We ran HSE06 on HfZrMo4O16 (space group C2/m, monoclinic) and found that its theoretical Eg (direct) is 4.274 eV.
When Cs3SO4Br (space group P-43m, cubic) is calculated with HSE06, the theoretical Eg (direct) is 4.919 eV.
When FrK2NbO4 (space group I-42m, tetragonal) (shear strain of +3% between the [110] and [001] directions) is calculated with HSE06, the theoretical Eg (direct) is 5.072 eV, the hole effective mass mh* harmonically averaged over directions is 2.810 m_0, the E_strained − E_unstrained is 0.776 meV per atom and the shearing stress (τ) is 0.382 GPa.
When a 2D sheet of Bi2Sb2STe5 is calculated with rev-vdW-DF2, the theoretical Eg (direct) is 0.972 eV.
When Ge2S3H2 (space group R-3) (-1.5% biaxial strain in the (0001) plane) is calculated with evGW@r2SCAN, the theoretical Eg (direct) is 5.281 eV.
When Ba2SrI6 (space group P-62m, hexagonal) ([11-20] axis strained uniaxially by +0.8%) is calculated with vdW-DF-cx, the theoretical Eg (direct) is 2.929 eV.
We ran DD-r2SCANH on Cs2PtTe2 (space group Immm, orthorhombic) and found that its theoretical Eg (direct) is 2.549 eV.
When MgB6 (space group Pm-3m, cubic) is calculated with HSE06, the theoretical Eg (direct) is 1.310 eV.
When Zn3S2Se (space group P63mc) (at 2 GPa) is calculated with LDA, the theoretical Eg (direct) is 1.886 eV.
When GaSeS (space group Pmna) is calculated with HSE06, the theoretical Eg (direct) is 3.045 eV and the hole effective mass mh* harmonically averaged over directions is 0.619 m_0.
When CdSiN2 (space group I-42d, tetragonal) (ε_biax = +2.4% in the (001) plane, all other strains zero) is calculated with HLE17, the theoretical Eg (direct) is 2.518 eV.
We ran OFR2 on InAlWO6 (space group P-31c, trigonal) and found that its theoretical Eg (direct) is 2.850 eV.
We ran HSE06@PBE on Ga2Al2Se3S (space group P3m1, trigonal) (2 GPa) and found that its theoretical Eg (direct) is 2.294 eV.
When CH7P7Se4 (space group Pc, monoclinic) is calculated with HSE06+D3(BJ), the theoretical Eg (direct) is 1.681 eV and the hole effective mass mh* harmonically averaged over directions is 1.504 m_0.
We ran PBEsol on orthorhombic AgCNS (+3% (001) biaxial strain) and found that its theoretical Eg (direct) is 2.090 eV.
When SrRhO6Cl (space group P312) is calculated with r2SCAN (remark: doubtful: two programs disagree under PBEsol), the theoretical Eg (direct) is 1.372 eV.
We ran TM on AgPS (space group Pnma, orthorhombic) (shear strain of +4.5% between the [010] and [100] directions) and found that its theoretical Eg (direct) is 0.536 eV.
When Hg2MgSTe2 (space group I-4m2, tetragonal) (+1% (110) biaxial strain) is calculated with HSE06, the theoretical Eg (direct) is 0.903 eV, the E_strained − E_unstrained is 0.794 meV per atom and the average in-plane stress (tensile positive) is 0.414 GPa.
We ran B3PW91 on In3AlP2Sb2 (space group P3m1, trigonal) (ε_biax = +1% in the (10-10) plane, all other strains zero) (remark: doubtful) and found that its theoretical Eg (direct) is 0.551 eV.
We ran HISS on LiIrSn2O6 (space group R3, rhombohedral) (constrained to the LiIrPb2O6 lattice) and found that its theoretical Eg (direct) is 2.513 eV.
When stannite Cu2CdSnS4 (+1% uniaxial deformation along [100], cell otherwise fixed) is calculated with HSE06, the theoretical Eg (direct) is 1.205 eV, the E_strained − E_unstrained is 0.530 meV per atom and the tension-positive uniaxial stress is 0.897 GPa. As measured, unstrained Cu2CdSnS4 (tetragonal, I-42m) has a band gap of 1.38 eV.
We ran sX-LDA on C26H8F4N4S2 (space group P2_1/c, monoclinic) and found that its theoretical Eg (direct) is 0.472 eV.
We ran evGW0@r2SCAN on cubic NaNbO3 and found that its theoretical Eg (direct) is 3.934 eV. In the lab, NaNbO3 (Pbcm) shows a smallest direct gap of 4.45 eV (295 K, spectroscopic ellipsometry).
When YGaO3 (space group Imma, orthorhombic) is calculated with HSE03, the theoretical Eg (direct) is 5.440 eV.
When Ba6SiGeO2 (space group I-42m, tetragonal) ([110] axis strained uniaxially by -1.5%) is calculated with HSE06, the theoretical Eg (direct) is 0.313 eV.
We ran HSE06 on Si (space group C2/m, monoclinic) and found that its theoretical Eg (direct) is 1.105 eV and its hole effective mass mh* harmonically averaged over directions is 0.255 m_0. Measurements on Si (Fd-3m) find a hole mass of 0.5 m_e (density-of-states). Measurements on Si (phase not stated) find a smallest direct gap of 3.4 eV (4.2 K, at Γ point).
When C28H10F8Se4 (space group P21/c) is calculated with PBE0-1/3, the theoretical Eg (direct) is 3.301 eV.
When Cs2Rb2KCuSb2 (space group R-3m) is calculated with r2SCAN+D4, the theoretical Eg (direct) is 1.278 eV.
When In2AlTeSe2 (space group Cm, monoclinic) is calculated with PBEsol+D3(BJ), the theoretical Eg (direct) is 0.720 eV.
We ran r2SCAN50 on Li2Nb2SeTe3 (space group P3m1, trigonal) (4 GPa) and found that its theoretical Eg (direct) is 3.198 eV.
We ran rMS-RPBEl on Cs3AlF6 (space group I4/m, tetragonal) and found that its theoretical Eg (direct) is 7.333 eV.
We ran GAM on AuInGeSe4 (space group I-4, tetragonal) and found that its theoretical Eg (direct) is 0.546 eV.